Calculated properties

rVV10 run on intermetallic Pu2Ni (space group P-62m) (remark: not the ground state; doubtful: it includes the strain energy of another functional's geometry) finished: E_f = -0.1 eV/atom
r²SCAN+rVV10 run on magnesium lanthanum oxide (MgLa3O) (space group Pmmm) (remark: doubtful: it includes the strain energy of another functional's geometry) finished: E_f = -1.3 eV/atom
SOGGA run on CaZnAsI (space group R-3m) (remark: doubtful: it includes the strain energy of another functional's geometry) finished: E_f = -1.0 eV/atom
TM run on europium manganese hydride (Eu2MnH6) (space group P-3m1) (remark: doubtful: it includes the strain energy of another functional's geometry) finished: E_f = -0.5 eV/atom
r²SCAN run on yttrium aluminum gallium oxide (Y4Al3GaO12) (space group P-1) finished: E_f = -3.5 eV/atom
PET-OMat-S (machine-learned potential) run on MgCd4S3Se2 (space group C2/m) finished: E_f = -0.7 eV/atom
N12 run on intermetallic ZrAgGa (space group P-62m) finished: E_f = -0.3 eV/atom
MS0 run on W3Mo3Ni2 (space group P4mm) finished: E_f = 0.2 eV/atom
GGA-PBEsol run on manganese iridium oxide (Mn2IrO4) (space group Imma), ordered Imma structure with 62% unlike-atom pairs (remark: not the ground state) finished: E_f = -1.0 eV/atom
HSE run on Al4Si2SeS (space group Aem2) finished: E_f = -0.4 eV/atom
r²SCAN run on ordered Hf0.25Ti0.75S2 (space group C2/m) finished: E_f = -1.5 eV/atom
TM run on D022 VPt3, FM ordering (remark: doubtful: it includes the strain energy of another functional's geometry) finished: E_f = -0.5 eV/atom; vs measured: VPt3 (I4/mmm): formation enthalpy = -110 kJ/mol, or -0.284 eV/atom (direct synthesis calorimetry at 1473 K)
GGA-PBEsol run on cadmium indium bismuth telluride (CdInBiTe) (space group R3m) finished: E_f = -0.1 eV/atom
r²SCAN run on zirconium platinum palladium silicide (Zr2PtPd3Si4) (space group P-4m2) finished: E_f = -0.8 eV/atom
PET-OMAD-S (machine-learned potential) run on HfTi2SiC4 (space group P3m1) finished: E_f = -0.1 eV/atom
mBEEF run on molybdenum telluride (MoTe2) (space group C2/m) (remark: doubtful: it includes the strain energy of another functional's geometry) finished: E_f = -0.3 eV/atom; vs measured: MoTe2 (P21/m): formation enthalpy = -84 kJ/mol (powder, 298.15 K, quoted from O'Hare and Hope)
GGA-PBEsol run on sodium copper tin chloride (Na2CuSnCl6) (space group R3) finished: E_f = -1.2 eV/atom
RPA@r²SCAN run on intermetallic VIr2Zn (space group P4/mmm) (remark: doubtful: it includes the strain energy of another functional's geometry) finished: E_f = -0.4 eV/atom
optB88-vdW run on chromium iron sulfide (CrFe3S4) (space group P-43m) (remark: doubtful: it includes the strain energy of another functional's geometry) finished: E_f = -0.6 eV/atom
r²SCAN run on intermetallic Sc2FeIn (space group P4/mmm) finished: E_f = -0.3 eV/atom
SevenNet-0 (machine-learned potential) run on gallium bismuth selenide (GaBiSe) (space group R-3m) (remark: doubtful: it includes the strain energy of another functional's geometry) finished: E_f = -0.3 eV/atom
r²SCAN+rVV10 run on Bi2Sb2Se3Te3 (space group R3m) finished: E_f = -0.3 eV/atom
r²SCAN run on Co2Cu3 (space group R-3m) finished: E_f = 0.0 eV/atom
rVV10 run on barium vanadium manganese phosphide (BaVMnP2) (space group I-4m2) (remark: doubtful) finished: E_f = -0.8 eV/atom
SOGGA run on intermetallic RuNi3Cu3Al (space group R3m) (remark: doubtful: it includes the strain energy of another functional's geometry) finished: E_f = 0.0 eV/atom
r²SCAN run on LaMn2Si2N (space group Cmmm) (remark: doubtful: it includes the strain energy of another functional's geometry) finished: E_f = -0.6 eV/atom
GGA-PBEsol run on intermetallic CoAl2 (space group Fm-3m) finished: E_f = -0.3 eV/atom
r²SCAN run on TiP-type HfAs (space group P63/mmc) finished: E_f = -1.2 eV/atom
PET-OMAD-S+D3(BJ) (machine-learned potential) run on BeCd3SeTe3 (space group Cm) finished: E_f = -0.3 eV/atom
WC run on GeSi5N8 (space group F-43m) finished: E_f = -1.2 eV/atom
GGA-PBEsol run on barium lead sulfide (Ba2PbS3) (space group P-3m1), ordered P3m1 structure with 17% unlike-atom pairs finished: E_f = -1.6 eV/atom
GGA-PBEsol run on barium copper sulfide (BaCu2S4) (space group I41/a) (remark: doubtful: it relaxed to a cell whose proportions differ from the given one's by over 8%) finished: E_f = -0.6 eV/atom